When In₄NP₂As (#25) is calculated with PET-OMAD-S (machine-learned potential), the elastic Debye temperature θD is 277.9 K. When MoAu (#59) is calculated with r2SCAN, the formation energy is 0.20 eV atom⁻¹. When MgPd₃Au₂ (#164) is calculated with PBEsol, the formation energy is -0.37 eV atom⁻¹. When CaAuAs (#187) is calculated with PET-MAD-S 1.6 (machine-learned potential), the V/N is 22.8 Å^3/atom. We ran TPSS on AgB (#139) and found that its density of states N(E) averaged over approximately EF ± 0.2 eV is 0.274 states/eV per atom and its Fermi-surface average of vF is 8.522 10⁵ m/s. When 2H-MoTe2 (P63/mmc) is calculated with r2SCAN+rVV10 (remark: doubtful: two programs disagree under rVV10), the c-axis lattice thermal conductivity at 300 K is 2.252 W/m·K. As measured, MoTe2 (P63/mmc) has a thermal conductivity of 2.5 W/(m K) (single crystal, along c, 300 K, TDTR). We ran WC on WNb₂Mo₅ (#139) and found that its density of states N(E) averaged over approximately EF ± 0.2 eV is 0.492 states/eV per atom. We ran r2SCAN on GaAl₂P₂As (#119) (uniaxially strained by +3% along [110]) and found that its V/N is 21.4 Å^3/atom. We ran HSE06 on TaNbP2O10 (Amm2) and found that its lowest zone-centre optic mode frequency (negative when imaginary) is 47.76 cm^-1. When Zn2SiO4 (P-3m1) is calculated with HSE06, the calculated direct band gap is 4.346 eV. When Zn2SiO4 (willemite, R-3) is measured, the band gap is 5.4 eV. When Hg3ZnS3Te (R3m) is calculated with HSE06, the calculated bandgap is 0.68 eV. When Hf₃ZrC₄ (#123) is calculated with WC, the formation energy is -0.99 eV atom⁻¹.